Computed values

crystal	space group	system	functional	remark	V/N [Å³/atom]	experimental value
Al$_2$Y$_6$O	Fm-3m, No. 225	-	MS-B86bl	-	24.7	-
ordered Zn$_{0.75}$Cd$_{0.25}$S	Pm-3m, No. 221	-	SevenNet-0 (machine-learned potential)	-	17.9	-
NiCo$_4$	Immm, No. 71	under biaxial strain of +1.2% in the (100) plane	MEAM (force field)	-	11.2	-
SnCaS$_2$	P4/mmm, No. 123	-	DFT (LDA)	-	22.6	-
Ga$_3$Au$_2$Ca	P6/mmm, No. 191	-	HSE12+SOC	-	19.1	-
α-cristobalite SiO2	P41212	+0.5% biaxial strain in the (001) plane	DFT-PBEsol	-	15.1	unstrained SiO2 (P41212): volume = 14.40 Å³/atom (338 K, diffraction)
Cd3Hg2Te5	R3m	-	Stillinger-Weber (force field)	-	33.9	-
LiIn$_3$	Pm-3m, No. 221	-	DFT (LDA)	-	21.6	-
Ag2HgSiTe4	Pmn21	-	MACE-MPA-0 (machine-learned potential)	-	32.8	-
Ge$_5$SSe$_3$Te	R3m, No. 160	-	DFT-PBEsol	doubtful: it relaxed to a cell whose proportions differ from the given one's by over 8%	22.2	-
B2 MnZn	Pm-3m, No. 221	-	vdW-DF	-	14.1	volume = 14.47 Å³/atom (diffraction)
AlCuCa	P-62m, No. 189	-	DFT (r2SCAN)	-	19.8	-
CdAu$_2$GeTe$_4$	I-42m, No. 121	-	OFR2	-	30.9	-
Au$_2$RbCsTe$_2$Se$_4$	C2, No. 5	-	OFR2	-	31.8	-
Cd$_3$MgSeSTe$_2$	Pm, No. 6	-	DFT (r2SCAN)	-	30.4	-
CuAgBa$_2$	R3m, No. 160	under biaxial strain of -1% in the (11-20) plane	hybrid DFT (HSE06)	-	39.7	-
Zn$_3$MgSe$_3$Te	P3m1, No. 156	under biaxial strain of +0.5% in the (11-20) plane	hybrid DFT (HSE06)	-	25.6	-
CoSn2	I4/mcm	-	DFT (r2SCAN)	-	18.0	volume = 18.42 Å³/atom (diffraction)
TaNO	I41md	+1.5% biaxial strain in the (001) plane	DFT (r2SCAN)	-	13.2	unstrained TaNO (P21/c): volume = 10.66 Å³/atom (diffraction)
Pt$_2$PdSb$_2$	R-3m, No. 166	uniaxially strained by -2% along [1-100]	DFT-PBEsol	-	19.5	-
AuBa	P6$_3$/mmc, No. 194	-	DFT (r2SCAN)	-	34.9	AuBa (Pnma): volume = 32.83 Å³/atom (diffraction)
VNb2W3	P4/mmm	-	hybrid DFT (HSE06)	-	15.9	-
PbTaSe$_2$	P-6m2, No. 187	-	DFT (r2SCAN)	-	24.7	volume = 23.96 Å³/atom (diffraction)
Al$_2$STe$_2$	Imm2, No. 44	-	PET-OMat-S (machine-learned potential)	-	30.4	-
Gd$_3$C	Immm, No. 71	-	DFT-PBEsol	-	25.1	-
Ga$_3$Cu$_2$	P-3m1, No. 164	-	r2SCAN-L	-	15.3	-
Pd$_2$SrSiP	I4mm, No. 107	-	SevenNet-0 (machine-learned potential)	-	18.3	-
CoFe$_2$	I4/mmm, No. 139	pressurized to 4 GPa	r2SCAN+rVV10	-	11.2	-
ZnN$_6$	C2, No. 5	-	PET-MAD-S 1.6 (machine-learned potential)	-	14.4	-
BaMgCu2Si2	P-3m1	-	hybrid DFT (HSE06)	-	19.8	-
ordered PbSi$_{0.25}$Ge$_{0.75}$	R3m, No. 160	-	DFT-PBEsol	-	29.4	-
InY$_2$Si	Amm2, No. 38	-	PET-OMAD-S (machine-learned potential)	-	24.2	-